With DFT-r2SCAN, we obtain for monoclinic ZnInO(BO3) (C2/m, monoclinic) a calculated E_g of 2.54 eV.

Calculations on trigonal SrLa4Ti4O15 (P-3c1, trigonal) with DD-RSH-CAM with spin-orbit coupling yield a calculated E_g of 5.24 eV. In experiments on it, the band gap is 3.82 eV (powder, diffuse reflectance onset).

With DD-RSH-CAM with spin-orbit coupling, we obtain for rhombohedral Ca2AsCl (R-3m, rhombohedral) a calculated E_g of 2.43 eV.

With r2SCAN+rVV10, we obtain for tetragonal KBa4BiP2 (I4/mcm, tetragonal) a calculated E_g of 0.77 eV.

With DFT-r2SCAN, we obtain for trigonal Na2Ag2Sn (P-3m1, trigonal) a calculated E_g of 0.00 eV.

Calculations on orthorhombic Cs2HfF6 (Amm2, orthorhombic) with DFT-HSE06 yield a calculated E_g of 7.82 eV.

Calculations on tetragonal CsSrBrCl2 (I4/mcm, tetragonal) with DFT-HSE06 yield a calculated E_g of 6.29 eV.

With G0W0 with spin-orbit coupling, we obtain for tetragonal Ba2Ca2P2O (I4/mmm, tetragonal) a calculated E_g of 1.45 eV.